rVV10 gives HfNbSe3Te (P3m1, No. 156) an energy of formation of -0.91 eV per atom.
PET-OMat-S (machine-learned potential) gives VCo2Ga (Pm-3m, No. 221) an energy of formation of -0.26 eV per atom. Experiment gives VCo2Ga (Fm-3m) a formation enthalpy of -113.6 kJ/mol (powder, 298 K, high-temperature direct synthesis calorimetry).
optPBE-vdW predicts that Nb2Ag (P4/nmm, No. 129) has an energy of formation of 0.13 eV per atom.
DFT (PBEsol) predicts that Lu2ScAuO6 (P-1) has an energy of formation of -2.80 eV per atom.
DFT (PBEsol) predicts that YScGa2N4 (R3m) has an energy of formation of -0.99 eV per atom.
DFT (PBEsol) gives MgAl2GeO6 (R-3, No. 148) an energy of formation of -2.65 eV per atom.
MS1 gives InGa2BSb4 (P-4m2) an energy of formation of 0.13 eV per atom.
SevenNet-0 (machine-learned potential) predicts that Sr2Pd3CuBi4 (P-4m2) has an energy of formation of -0.53 eV per atom.
MS-PBEl predicts that MgPb4S3Se2 (I4/mmm) (remark: doubtful: it includes the strain energy of another functional's geometry) has an energy of formation of -0.61 eV per atom.
r2SCAN meta-GGA gives BaLaAlO4 (I4mm, No. 107) an energy of formation of -3.40 eV per atom.
MS1 predicts that CsIF6 (R-3, No. 148) has an energy of formation of -1.93 eV per atom.
PBEsol+D3 predicts that Ag2AlGaS4 (I-4, No. 82) (remark: doubtful: it includes the strain energy of another functional's geometry) has an energy of formation of -0.73 eV per atom.
DFT-LDA predicts that CdAlSbTe (R3m, No. 160) has an energy of formation of -0.24 eV per atom.
r2SCAN meta-GGA predicts that Sc2MnS (Cmcm, No. 63) has an energy of formation of -0.90 eV per atom.
PET-OMat-S (machine-learned potential) predicts that Ni3Tl2Se2 (R-3m, No. 166) has an energy of formation of -0.20 eV per atom.
PBEsol+D3(BJ) gives AlPSSe3 (P1, No. 1) (remark: doubtful: it includes the strain energy of another functional's geometry) an energy of formation of -0.36 eV per atom.
mBEEF gives ZrSnTe4 (Cmc2_1, No. 36) (remark: doubtful: it includes the strain energy of another functional's geometry) an energy of formation of -0.60 eV per atom.
r2SCAN+D3(BJ)-ATM gives Zr5Al2C3 (R-3m, No. 166) an energy of formation of -0.85 eV per atom.
DFT (PBEsol) predicts that ordered GeS0.75Te0.25 (C2/c, No. 15) has an energy of formation of -0.19 eV per atom.
MS2 predicts that SnGe2O4 (Pmc2_1, No. 26) (remark: doubtful: it includes the strain energy of another functional's geometry) has an energy of formation of -1.53 eV per atom.
DFT (PBEsol) predicts that Ba3Bi4O9 (R32, No. 155) has an energy of formation of -1.86 eV per atom.
DFT (PBEsol) predicts that Hg2CrAl3O8 (R-3m, No. 166) has an energy of formation of -2.09 eV per atom.
r2SCAN meta-GGA predicts that BaMnAs2O8 (C2/m) has an energy of formation of -1.96 eV per atom.
HSE06 hybrid DFT predicts that cubic perovskite PbMoO3 (Pm-3m, No. 221) (remark: doubtful: it includes the strain energy of another functional's geometry) has an energy of formation of -1.46 eV per atom.
r2SCAN meta-GGA gives Lu4ScAl5 (P4/mmm, No. 123) an energy of formation of -0.43 eV per atom.
BLYP predicts that TaRuCu3Pt (Cm, No. 8) (ordered Cm structure with 33% unlike-atom pairs) (remark: doubtful: it includes the strain energy of another functional's geometry) has an energy of formation of 0.01 eV per atom.
r2SCAN meta-GGA predicts that Mg4Zn3O7 (R-3m, No. 166) (ordered R-3m structure with 43% unlike-atom pairs) has an energy of formation of -2.41 eV per atom.
DFT-LDA predicts that Ba2Cu2PAs (P-6m2, No. 187) has an energy of formation of -0.78 eV per atom.
r2SCAN meta-GGA gives BeZnPb2As4 (I-42m, No. 121) an energy of formation of -0.11 eV per atom.
DFT (PBEsol) gives VPtGe (P21/m) an energy of formation of -0.45 eV per atom.
r2SCAN+rVV10 gives Sr2ZrSnO6 (Pmm2, No. 25) (remark: doubtful: it includes the strain energy of another functional's geometry) an energy of formation of -3.09 eV per atom.
SOGGA predicts that HfNi3Si4 (Pm) (remark: doubtful: it includes the strain energy of another functional's geometry) has an energy of formation of -0.56 eV per atom.